Simulation summary

- InAlO3 (Cc): PBE+D3 (remark: doubtful: it includes the strain energy of another functional's geometry) formation energy from the elements -2.12 eV/atom
- SnSO4 (Pnma), sheet, 1 layer: SevenNet-0 (machine-learned potential) (remark: doubtful: it includes the strain energy of another functional's geometry) formation energy from the elements -1.36 eV/atom
- LaScSi2O7 (C2): DFT-PBEsol (remark: doubtful: it includes the strain energy of another functional's geometry) formation energy from the elements -3.31 eV/atom
- Bi1 Sb3 Se2 Te4 (#8), two-dimensional crystal, 1-layer slab: PBE+D3(BJ) formation energy from the elements -0.14 eV/atom
- Ni1 Pd3 Pt2 Si3 (#6): WC (remark: doubtful: it includes the strain energy of another functional's geometry) formation energy from the elements -0.70 eV/atom
- K2AlF5 (P4/mmm): PBE+D3(BJ) formation energy from the elements -3.27 eV/atom
- Nb1 S1 Se1 (#186), two-dimensional crystal, 1-layer slab: SevenNet-l3i5 (machine-learned potential) (remark: doubtful: it includes the strain energy of another functional's geometry) formation energy from the elements -0.92 eV/atom
- Al2 C4 Ta3 Ti3 (#156): vdW-DF-C09 (remark: doubtful: it includes the strain energy of another functional's geometry) formation energy from the elements -0.81 eV/atom
- tetragonal strontium titanate: DFT-r2SCAN formation energy from the elements -3.50 eV/atom; vs lab value: SrTiO3 (Pm-3m): formation enthalpy -3.463 eV/atom (298 K, Kubaschewski's thermochemical tables)
- Na2MgSeS (I212121): DFT-PBEsol formation energy from the elements -1.08 eV/atom
- Bi2 S1 Se2 (#10): r²SCAN+D4 (remark: doubtful: it includes the strain energy of another functional's geometry) formation energy from the elements -0.43 eV/atom
- As1 Bi1 Cs1 Pd1 Rb1 (#38): DFT-PBE formation energy from the elements -0.45 eV/atom